Ag2CdGeS4 in Pc was studied in the study of doping limits (r2SCAN, against HSE06's band edges), where its n-type doping limit below the conduction-band bottom equals 0.39 eV.

ErCoSn in Pnma was studied in r2SCAN meta-GGA, where its spin polarisation of the current, negative for the minority spin equals 0.00 %, its lowest plasma frequency of any direction equals 1.42 eV, its highest plasma frequency of any direction equals 1.60 eV, its resistivity times mean free path equals 43.5 10⁻¹⁶ Ω m², its resistivity times mean free path, along the best axis equals 42.5 10⁻¹⁶ Ω m² and its resistivity times mean free path, along the worst axis equals 45.4 10⁻¹⁶ Ω m².

Within r2SCAN meta-GGA, Li₂BaSnS₄(100) in I4̄2m is found to have a surface energy of 0.5 J/m2.

MgHf₂O₅ in Cmcm was studied in r2SCAN meta-GGA, where its bulk modulus equals 161 GPa.

Al₄GeC₄ in P6₃mc was studied in r2SCAN+rVV10, where its net magnetic moment equals 0.0 μB/atom.

Within r2SCAN meta-GGA, YSc₂O₄ in Cmcm is found to have a formation energy of -3.6 eV/atom.

Within DFT (PBEsol), Hf₄InN in P2/m is found to have a bulk modulus of 138 GPa.

InSbTe₃(011̄8) in R3m was studied in r2SCAN+rVV10, where its surface energy equals 0.3 J/m2.

Within HSE06 hybrid DFT, SrLaFeO4 in I4mm is found to have a volume of 13 Å³/atom.

Within r2SCAN meta-GGA, Hf₄PdAu in P4/mmm is found to have a formation energy of -0.5 eV/atom.

CsMgCl₃ in P6₃/mmc was studied in r2SCAN+U, scaled to measurement, where its energy of Mn²⁺'s emission from r2SCAN+U equals 1.83 eV.

Within r2SCAN meta-GGA, ScPd₅Se in P4/mmm is found to have a formation energy of -0.6 eV/atom.

Within r2SCAN+rVV10, Pd₃Te₄ in C2/m is found to have a volume of 23 Å³/atom.

Within the study of doping limits (r2SCAN+rVV10, against HSE06's band edges), Mg₂In₂Se₄S in P3̄m1 is found to have a n-type doping limit below the conduction-band bottom of -0.02 eV, a p-type doping limit above the valence-band top of 0.84 eV and a higher doping limit of 0.84 eV.

Interstitial Cl in Y2HfN3 in Immm was studied in r2SCAN meta-GGA (remark: with one N atom pushed out of its site), where its volume that one added Cl atom takes up equals 23.4 Å³.

Within r2SCAN meta-GGA, Ni₃PtSi₄ in Pm is found to have a formation energy of -0.5 eV/atom.

Within r2SCAN meta-GGA, Sc₄V₂₃PtGe₂₄ in C2 is found to have a net magnetic moment of 0.0 μB/atom.

SrGe₂P₂(100) in P4₂mc was studied in r2SCAN+rVV10, where its surface energy equals 0.9 J/m2.

Within a learned potential, on slabs that it relaxed and DFT didn't, NaInSi₂O₆ in C2/c (face: (1 1 -1)) is found to have a mean surface energy of the equilibrium shape, from slabs that a learned potential relaxed and DFT didn't of 1.078 J/m², a share of the equilibrium shape on its main form of face, from slabs that a learned potential relaxed and DFT didn't of 52 %, a flatness of the equilibrium shape, from slabs that a learned potential relaxed and DFT didn't of 1, an elongation of the equilibrium shape, from slabs that a learned potential relaxed and DFT didn't of 1.31, a sphericity of the equilibrium shape, from slabs that a learned potential relaxed and DFT didn't of 0.85 and a share of the equilibrium shape on {11−1}, from slabs that a learned potential relaxed and DFT didn't of 44 %.

Within G0W0 from r2SCAN (with r2SCAN's spin-orbit coupling added), SrPb₃S₄ in Pm3̄m is found to have a calculated least direct gap by G0W0 with spin-orbit coupling of 0.63 eV and a calculated excess of the least direct gap over the band gap by G0W0 with spin-orbit coupling of 0.00 eV.

Within r2SCAN+rVV10, Sr₂BeO₃ in Cmce is found to have a volume of 13 Å³/atom.

Ba₆Ag₅ in Immm was studied in r2SCAN meta-GGA, where its formation energy equals -0.2 eV/atom.

TlCu₂Te₃ in Cc was studied in r2SCAN+rVV10, where its bulk modulus equals 53 GPa.

Within the study of a defect (r2SCAN+rVV10, against HSE06's band edges), interstitial sodium (Naᵢ) in Ag₂SnTe₂Se in Cmc2₁ is found to have a defect's formation energy in mid-gap, under the growth that favours it of 0.60 eV and an interstitial's formation energy in mid-gap, from its element of -1.43 eV.

CrTiTe₄ in C2/m (scheme: MBD-FI, parts: layers) was studied in HSE06 without dispersion (on r2SCAN+rVV10's structures), where its exfoliation energy in HSE06 without a dispersion term equals -0.4 meV/Å².

delafossite AgFeO₂ in R3̄m was studied in HSE06 hybrid DFT, where its volume equals 12 Å³/atom. In the lab, it shows a volume of 12.39 Å³/atom (diffraction).

Within r2SCAN+U, PrVO₃ in P2₁/c is found to have a shear modulus of 78 GPa and a Young's modulus of 206 GPa.

Within r2SCAN+rVV10, CaCeGe₂ in Cmcm is found to have a formation energy of -0.8 eV/atom.

Hf5N2 in C2/c was studied in r2SCAN meta-GGA, where its net magnetic moment equals 0.0 μB/atom.

PrCu2Al in Cmcm was studied in r2SCAN meta-GGA, where its adsorption energy of H2O by r2SCAN equals -0.78 eV, its adsorption energy of NH3 by r2SCAN equals -0.87 eV and its adsorption energy of H2O less that of NH3 by r2SCAN equals 0.091 eV.

Within r2SCAN meta-GGA, Hf₂Nb₃Si₄ in P2₁/c is found to have a net magnetic moment of 0.0 μB/atom.

Within r2SCAN meta-GGA, Mn3Ga9Si in P63/mmc (no spin) is found to have a bulk modulus of 118 GPa.